First-principles data

crystal  symmetry  case  observed  theory  remark  result
KMgAgS2  P2/c  neutral Xe interstitial, 40-atom cell  -  DD-r2SCANH  -  calculated widest gap near the Fermi level 4.388 eV; calculated gap between filled and empty levels 4.388 eV
CdHgZn2Te4  Pmm2  neutral Zn vacancy, 32-atom cell  -  HSE06  -  calculated widest gap near the Fermi level 1.340 eV; calculated gap between filled and empty levels 0.000 eV
Mg2HgTe3  Cc  -  -  HSE06  -  calculated widest gap near the Fermi level 2.019 eV; calculated gap between filled and empty levels 2.019 eV
βII-lithium manganese silicate  -  Bi at the Mn position (BiMn), substituted fraction x = 1/4  -  r²SCAN  -  calculated widest gap near the Fermi level 1.483 eV; calculated gap between filled and empty levels 1.211 eV
B-tantalum pentoxide  C2/c  Ir at the Ta position (IrTa), dopant: Ir, 25%  undoped Ta2O5 (phase not stated): band gap = 3.9 eV  r2SCAN+D3(BJ)  -  calculated widest gap near the Fermi level 1.500 eV; calculated gap between filled and empty levels 0.061 eV
Sc2InGa2N5  R-3m  neutral Sc monovacancy (VSc), 40-atom host supercell  -  HSE06  doubtful: the moment doesn't fit the electron count, so bands are partly filled on this k-mesh  calculated widest gap near the Fermi level 1.655 eV; calculated gap between filled and empty levels 0.000 eV; net spin moment of the cell 1.998 μB; largest spin moment on one atom 0.238 μB
In2Al5P2As5  Cm  neutral In interstitial, 42-atom cell  -  HSE06  -  calculated widest gap near the Fermi level 0.928 eV; calculated gap between filled and empty levels 0.000 eV
CdGaAsS  R3m  Br at the S position (BrS), substituted fraction x = 1/13  -  LDA  -  calculated widest gap near the Fermi level 0.272 eV; calculated gap between filled and empty levels 0.000 eV
Cd3HgZn2S6  P3m1  Te substituting for S (site 5 of 6), 1 in 18  -  r2SCAN+rVV10  -  calculated widest gap near the Fermi level 1.159 eV; calculated gap between filled and empty levels 1.159 eV
AlB3N4  R3m  As at the N position (AsN) (site 2 of 4), dopant: As, 6.25%  -  HSEsol  -  calculated widest gap near the Fermi level 2.596 eV; calculated gap between filled and empty levels 2.596 eV
BaTl2Cr2O8  R-3m  neutral Cr vacancy, 26-atom cell  -  HSE06  -  calculated widest gap near the Fermi level 2.895 eV; calculated gap between filled and empty levels 2.895 eV
rubidium hexatitanate  C2/m  neutral Ti monovacancy (VTi) (site 1 of 3), 42-atom host supercell  -  HSE06  -  calculated widest gap near the Fermi level 2.967 eV; calculated gap between filled and empty levels 2.967 eV; net spin moment of the cell 2 μB; largest spin moment on one atom 0.673 μB
Rb2NbSeCl5  I4mm  Mo substituting for Nb, 1 in 4  -  M08-SO  -  calculated widest gap near the Fermi level 4.579 eV; calculated gap between filled and empty levels 4.579 eV; net spin moment of the cell 1 μB; largest spin moment on one atom 1.402 μB
cuprite cuprous oxide  -  -  band gap = 2.2 eV (cuprite)  HSEsol  -  calculated widest gap near the Fermi level 2.027 eV; calculated gap between filled and empty levels 2.027 eV
SrGa4O7  Pmn21  neutral Sr interstitial, 48-atom cell  -  PBEsol0  -  calculated widest gap near the Fermi level 3.740 eV; calculated gap between filled and empty levels 3.740 eV
CaMnF5  C2/c  Mg at the Mn position (MgMn), substituted fraction x = 1/4  -  HISS  not the ground state; doubtful  calculated widest gap near the Fermi level 1.906 eV
Cs2InCl5  I4mm  Ga at the In position (GaIn), substituted fraction x = 1/4  -  evGW0@r2SCAN  -  calculated widest gap near the Fermi level 6.707 eV; calculated gap between filled and empty levels 6.707 eV
Li2Ba2SbBi  P-6m2  -  -  r2SCANh  -  calculated widest gap near the Fermi level 1.425 eV; calculated gap between filled and empty levels 1.425 eV
rhombohedral BiFeO3  R3c  Hf substituting for Fe, 1 in 6  -  HSE06  doubtful: the result may owe much to the strain of another method's geometry  calculated widest gap near the Fermi level 1.581 eV; calculated gap between filled and empty levels 0.194 eV
Y6TaNbO14  C2/m  neutral Y vacancy (site 3 of 3), 44-atom cell  -  HSE06  -  calculated widest gap near the Fermi level 2.188 eV; calculated gap between filled and empty levels 2.155 eV; net spin moment of the cell 3 μB; largest spin moment on one atom 0.866 μB
KFeFCl2  P4/mmm  Cs at the K position (CsK), substituted fraction x = 1/6  -  HSE06  doubtful  calculated widest gap near the Fermi level 4.044 eV
rhombohedral bismuth telluride  R-3m  Se at the Te position (SeTe) (6-fold site), substituted fraction x = 1/21  undoped Bi2Te3 (rhombohedral tetradymite, R-3m): band gap = 0.13 eV (earlier experiments)  r2SCAN+D3(BJ)  -  calculated widest gap near the Fermi level 0.665 eV; calculated gap between filled and empty levels 0.665 eV
MgBeSe2  Cm  -  -  r2SCAN+D4  -  calculated widest gap near the Fermi level 3.310 eV; calculated gap between filled and empty levels 3.310 eV
K3VO8  I-42m  Ti at the vanadium position (Ti_V), substituted fraction x = 1/4  -  HSE06  doubtful  calculated widest gap near the Fermi level 2.170 eV